DFT results

compound & space group & system & functional & remark & result & observed \\
\hline
Zr2InC MAX phase & P63/mmc & -1.5% biaxial strain in the (0001) plane & r²SCAN+rVV10 & - & electronic density of states near the Fermi level (within about 0.2 eV) 0.257 states/eV per atom & - \\
Ag3GaO3 & R32 & - & MS2 & - & electronic density of states near the Fermi level (within about 0.2 eV) 0.513 states/eV per atom & - \\
HfZrCN & P2/m & -1.5% uniaxial strain along [001], other dimensions held & rev-vdW-DF2 & - & calculated band gap E$_g$ 0.0 eV & - \\
ordered InAl$_{0.5}$Ga$_{0.5}$O$_3$ & R-3 & at 15 GPa & rev-vdW-DF2 & - & m$_e$* 0.25 m0 & - \\
ScLuAl$_2$O$_6$ (scandium lutetium aluminum oxide) & P-3m1 & - & PBEsol & - & m$_e$* 0.40 m0 & - \\
α′-CoFe & - & -1.2% biaxial strain in the (001) plane & PBE & - & magnetization M 2.2 Bohr magnetons per atom & unstrained CoFe (Pm-3m): saturation moment per atom 2.42 μB (ordered alloy) \\
ZrSiO$_4$ & I4$_1$/amd & - & PBE & - & m$_h$* (harmonic average over directions) 2.307 m0 & - \\
monoclinic ZrSn2GeS4Se4 & C2 & - & SCAN & - & ΔH$_f$ -0.6 eV per atom & - \\
Hf$_3$Zr$_2$CN$_4$ & R3m & +2% biaxial strain in the (10-10) plane, other dimensions held & MACE-MPA-0 (machine-learned potential) & - & E$_{strain}$ 17.20 meV atom⁻¹; mean in-plane stress σ$_∥$ (positive = tensile) 10.84 GPa & - \\
CaZn2P2 & P-3m1 & - & PBEsol & doubtful & static k value 19 & - \\
bixbyite Sc$_2$O$_3$ & - & - & rigid-ion Morse (force field) & - & volume 12 A^3/atom & volume 11.92 Å³/atom (diffraction) \\
ordered PbZr$_{0.5}$Ti$_{0.5}$O$_3$ & P4/mmm & - & PBEsol & - & calculated minimum vertical band gap 2.187 eV & - \\
Ge$_2$SiN$_4$ & Pm & +1% biaxial strain in the (001) plane & PBEsol & - & distance from nitrogen to the furthest atom in its first coordination sphere 1.879 Å; (001) out-of-plane strain -0.807 % & - \\
ordered Cd$_{0.5}$Hg$_{0.5}$S$_{0.875}$Se$_{0.125}$ & Pm & +1% biaxial strain in the (001) plane, other dimensions held & PBEsol & - & average nearest-neighbor distance 2.556 Å; shortest Hg–X distance (X in the first shell) 2.550 Å; distance from mercury to the furthest atom in its first coordination sphere 2.659 Å & - \\
ordered MnHg$_{0.5}$Cd$_{0.5}$ & Fm-3m & +2.4% uniaxial strain along [111] & LDA & - & electronic density of states near the Fermi level (within about 0.2 eV) 0.555 states/eV per atom; average band velocity magnitude at E$_F$ 4.537 10⁵ m/s; highest spin magnetic moment among all atomic sites 4.131 μ_B & - \\
TaW$_2$N$_3$ (tantalum tungsten nitride) & Amm2 & - & MACE-MPA-0 (machine-learned potential) & - & shear modulus (VRH average) 167.5 GPa; Hill-averaged Young's modulus 448.5 GPa & - \\